{"formula": "CoNi2Pd", "sg": "Cmmm", "xc": "MACE-MPA-0 (machine-learned potential)", "E_f [eV/atom]": 0.1}
{"formula": "Sn4AuPd6Ag", "sg": "C2/m, No. 12", "xc": "PET-OMAD-S (machine-learned potential)", "K0 [GPa]": 137}
{"formula": "Sn2Zn3Te5", "sg": "C2/m, No. 12", "xc": "DFT (PBEsol)", "E_f [eV/atom]": -0.2}
{"formula": "ilmenite-type MnGeO3", "sg": "R-3", "case": "-1.2% uniaxial strain along [0001]", "xc": "r2SCAN meta-GGA", "mean transverse strain ε_trans [%]": 0.278}
{"formula": "niobium disilicide (NbSi2)", "sg": "Cmcm, No. 63", "case": "in the unit cell of ZrSi2", "xc": "r2SCAN+SOC", "DOS within ~0.2 eV of EF [states/eV per atom]": 0.421}
{"formula": "Li2TaNbO6", "sg": "R-3", "xc": "DFT-LDA", "remark": "doubtful: it includes the strain energy of another functional's geometry", "E_f [eV/atom]": -3.0}
{"formula": "ordered Ba0.5Sr0.5Hf0.5Ti0.5O3", "sg": "Pmmm, No. 47", "xc": "DFT (PBE)", "calculated Eg^dir [eV]": 2.439}
{"formula": "HfWTe4", "sg": "P-6m2, No. 187", "case": "in the unit cell of WReTe4", "xc": "rev-vdW-DF2", "DOS within ~0.2 eV of EF [states/eV per atom]": 0.344}
{"formula": "ordered Si0.25Ge0.75", "sg": "P3m1, No. 156", "case": "(0001) in-plane biaxial strain of +1.5%", "xc": "GFN1-xTB (tight binding)", "energy difference ΔE with respect to the unstrained lattice [meV per atom]": 4.899, "mean in-plane stress (negative in compression) [GPa]": 2.154}
{"formula": "AuRbC2N2", "sg": "R-3, No. 148", "xc": "DFT (PBE)", "calculated Eg^dir [eV]": 3.375}
{"formula": "ordered Ga0.75Al0.25P", "sg": "Amm2, No. 38", "case": "under an applied pressure of 4.5 GPa", "xc": "rSCAN", "remark": "doubtful", "electron band mass [m0]": 0.47}
{"formula": "cubic perovskite strontium cobaltate", "sg": "Pm-3m, No. 221", "xc": "PBE+U", "DOS within ~0.2 eV of EF [states/eV per atom]": 0.501, "spin polarization near the Fermi level [%]": -57.83, "max. atomic spin moment ms [μB]": 2.599, "expt.": "ordered moment = 2.5 μB (cubic perovskite, single crystal, for Co, high-pressure synthesis)"}
{"formula": "hafnium(III) nitride (HfN)", "sg": "P63/mmc, No. 194", "xc": "LAK", "DOS within ~0.2 eV of EF [states/eV per atom]": 0.245}
{"formula": "CuNi5Sb2", "sg": "Amm2, No. 38", "xc": "DFT (PBE)", "E_f [eV/atom]": -0.1}
{"formula": "ordered Ge0.125Si0.875", "sg": "C2/m, No. 12", "case": "(010) in-plane biaxial strain of -0.75%", "xc": "GFN1-xTB (tight binding)", "calculated Eg^dir [eV]": 0.404}
{"formula": "rocksalt lithium chloride", "sg": "Fm-3m, No. 225", "case": "uniaxial strain ∥ [111]: +2%, transverse dimensions constant", "xc": "r2SCAN meta-GGA", "remark": "doubtful; without LO-TO splitting", "highest phonon wavenumber at q = 0 (without LO–TO splitting) [cm-1]": 198, "expt.": "LiCl (Fm-3m): highest zone-centre phonon = 201 cm⁻¹ (film, far-infrared transmission)"}